DFT-r2SCAN predicts that tetragonal Cd2Sb4SiSn [I-42m] (remark: without LO-TO splitting) has a highest optical phonon frequency at Γ of 335 cm⁻¹.
SevenNet-0 (machine-learned potential) gives rhombohedral strontium zinc oxide [R-3m] a cell volume per atom of 19.7 Å³ per atom. In the lab, SrZnO2 (Pnma) shows a volume of 13.90 Å³/atom (diffraction).
MACE-MPA-0 (machine-learned potential) gives CsRbCa2Bi2 [P4mm] a B0 of 16 GPa.
DFT (LDA) predicts that tetragonal copper zinc aluminum sulfide CuZn2AlS4 [I-42m] has a cell volume per atom of 18.2 Å³ per atom.
PBEsol+DMFT gives 1T-vanadium disulfide (+3.38% shear deformation between [11-20] and [0001]) a calculated band gap Eg of 0.00 eV.
vdW-DF-C09 gives trigonal lanthanum gold arsenide LaAuAs [P3m1] a formation energy per atom of -0.95 eV/atom.
SG4 gives HfTiC2 [Pmmn] a formation energy per atom of -0.91 eV/atom.
DFT-PBEsol predicts that cubic P3Sc4Se [Pm-3m] has a ν (Hill average) of 0.230, a polycrystalline P-wave velocity of 6.992 km s⁻¹, a transverse acoustic velocity vT in polycrystalline form of 4.139 km s⁻¹ and a Debye temperature (elastic) of 517.1 K.
DD-r²SCANH predicts that tetragonal CuK4O2RbSe [P4/mmm] has a calculated band gap Eg of 4.10 eV.
DFT-r2SCAN gives monoclinic intermetallic V3Zn6Al2Ga [C2/m] (under 4 GPa) a cell volume per atom of 13.3 Å³ per atom.
rev-vdW-DF2 gives gamma-As2Rh2Sr (uniaxial strain ∥ [001]: +3.6%) a cell volume per atom of 20.3 Å³ per atom.
vdW-DF3-opt2 predicts that hexagonal lanthanum indium copper silicide La2InCuSi2 [P-6m2] has a cell volume per atom of 23.2 Å³ per atom.
DFT-PBEsol predicts that orthorhombic Al2In3P4Sb [Imm2] (uniaxial strain ∥ [100]: -1.6%) (remark: without LO-TO splitting) has a highest optical phonon frequency at Γ of 408 cm⁻¹.
DFT-r2SCAN gives zinc-blende GaN [F-43m] a cell volume per atom of 11.4 Å³ per atom. Experimentally, GaN (P63mc) has a volume of 11.52 Å³/atom (diffraction).
LAK gives MgO [Fm-3m] (+2% uniaxial strain along [001]) a cell volume per atom of 9.4 Å³ per atom. Experimentally, unstrained MgO (Fm-3m) has a volume of 9.35 Å³/atom (300 K, diffraction).
DFT-PBEsol predicts that tetragonal intermetallic VRe2 [I4/mmm] has a formation energy per atom of -0.17 eV/atom.